Simulation summary

According to PET-OMat-S (machine-learned potential), NaBeAs (P63/mmc) has an average volume per atom of 19.2 Å3/atom. Measurements on it find a volume of 18.85 Å³/atom (diffraction).